Compound & Symmetry & Case & Theory & Remark & Result & experimental value \\
\hline
TiSiO4 & Cmmm & - & WC & - & calculated electronic band gap 1.0 eV & - \\
MnPtTe2 & P-3m1 & -1.5% uniaxial strain along [11-20] & DFT (PBE) & - & atomic volume 22 Å³/atom & - \\
Y$_2$ZnO$_4$ & R3m & under biaxial strain of -4.5% in the (11$\bar{2}$0) plane, other dimensions fixed & PET-OMat-S (machine-learned potential) & - & strain energy 48.65 meV per atom; avg. in-plane stress (+ = tension) -13.04 GPa & - \\
IrCoCu2Al4 & Cmm2 & +0.75% strain applied along the [010] axis & MACE-MPA-0 (machine-learned potential) & - & atomic volume 13 Å³/atom & - \\
Ag$_2$CuAl$_2$ & Immm & (001) in-plane biaxial strain of +0.5% & DFT (PBE) & - & electronic density of states near the Fermi level (within about 0.2 eV) 0.296 states/eV per atom; strain energy 0.397 meV per atom; avg. in-plane stress (+ = tension) 0.839 GPa & - \\
magnesium gallium oxide & R3m & - & PBEsol+D3 & doubtful: it includes the strain energy of another functional's geometry & E − E(Fd$\bar{3}$m) 26.34 meV per atom & - \\
ordered Ga$_{0.75}$Al$_{0.25}$As$_{0.75}$P$_{0.25}$ & Pm & - & DFT (PBE) & doubtful: it includes the strain energy of another functional's geometry & formation energy -0.4 eV per atom & - \\
cubic BaZrO3 & Pm-3m & started as Pm-3m & DFT (PBEsol) & - & formation energy -3.4 eV per atom & formation enthalpy = -1780 kJ/mol (298 K, Barin's thermochemical tables) \\
NbWCo$_6$ & P$\bar{6}$m2 & - & DFT (PBEsol) & - & C$_{33}$ 546.2 GPa; C$_{44}$ 128.1 GPa & - \\
Ba$_2$ZnTeO$_6$ & Fm$\bar{3}$m & - & DFT-LDA & - & formation energy -2.4 eV per atom & - \\
iron palladium & Pm$\bar{3}$m & - & DFT (PBE) & not the ground state & electronic density of states near the Fermi level (within about 0.2 eV) 1.482 states/eV per atom; mean Fermi velocity ⟨v$_F$⟩ 2.805 10⁵ m/s; electron spin polarization in an energy window around E$_F$ -81.81 %; highest spin magnetic moment among all atomic sites 3.160 μ_B; E − E(P63/mmc) 43.79 meV per atom & FePd (CuAu (L1_0) type, ordered, P4/mmm): ordered moment = 2.9 μB (for Fe, extrapolated to 0 K, neutron diffraction and magnetization) \\
CoPt2Cu & R3m & - & EAM (force field) & - & atomic volume 13 Å³/atom & - \\
IrPt2NiSi4 & Pm & - & MACE-MPA-0 (machine-learned potential) & - & lowest zone-center optical phonon frequency (negative if imaginary) 60.05 cm^-1 & - \\
indium monochloride & Cmcm & - & PET-OMat-S (machine-learned potential) & - & atomic volume 31 Å³/atom & InCl (P213): volume = 29.56 Å³/atom (diffraction) \\
half-Heusler TiPtSn & - & (001) in-plane biaxial strain of +1.5% & DFT (PBE) & - & atomic volume 20 Å³/atom & unstrained TiPtSn (F-43m): volume = 19.48 Å³/atom (diffraction) \\
ScGaP$_2$ & R$\bar{3}$m & - & DFT (PBEsol) & - & density 4.187 g/cm^3; mean distance to the closest neighbouring atom 2.575 angstrom; a-axis length 3.648 angstrom; unit-cell edge length c 18.23 angstrom; average of the 6 shortest interatomic distances from the P site 2.598 angstrom & - \\
Al3SbAs2 & P3m1 & +2.25% shear strain between [11-20] and [1-100] & PET-OMat-S (machine-learned potential) & without LO-TO splitting & highest-frequency Γ mode without LO–TO splitting 355 cm^-1 & - \\
AgAlSTe & R3m & - & DFT (PBEsol) & - & atomic volume 20 Å³/atom & - \\
fluorite-type lanthanum dihydride & Fm$\bar{3}$m & - & DFT-LDA & - & C$_{44}$ 47.48 GPa; Poisson's ratio (Voigt–Reuss–Hill average) 0.300; v$_L$ (polycrystal) 4.549 km s⁻¹; transverse sound velocity v$_t$ of the polycrystalline aggregate 2.429 km s⁻¹; Debye characteristic temperature from elastic data 332.8 K & Debye temperature = 243 K \\
CoNiSi$_2$ & Pmn2$_1$ & (001) in-plane biaxial strain of -1% & DFT-LDA & - & electronic density of states near the Fermi level (within about 0.2 eV) 0.329 states/eV per atom; strain energy 2.677 meV per atom; avg. in-plane stress (+ = tension) -3.848 GPa & - \\
LaVN$_2$ & P4/mmm & - & PET-OMat-S (machine-learned potential) & not the ground state & lowest zone-center optical phonon frequency (negative if imaginary) -362.6 cm^-1 & - \\
Cs4CoGe2O7 & P-1 & - & PBE+U & - & highest spin magnetic moment among all atomic sites 2.670 μ_B & - \\
SrLaFe$_2$O$_6$ & P4/mmm & magnetic moments reversed on every other (001) plane & DFT (PBEsol) & - & highest spin magnetic moment among all atomic sites 2.623 μ_B & - \\
Ge$_3$Hf$_3$N$_8$ & R3 & - & PET-OMAD-S (machine-learned potential) & without LO-TO splitting & highest-frequency Γ mode without LO–TO splitting 826 cm^-1 & - \\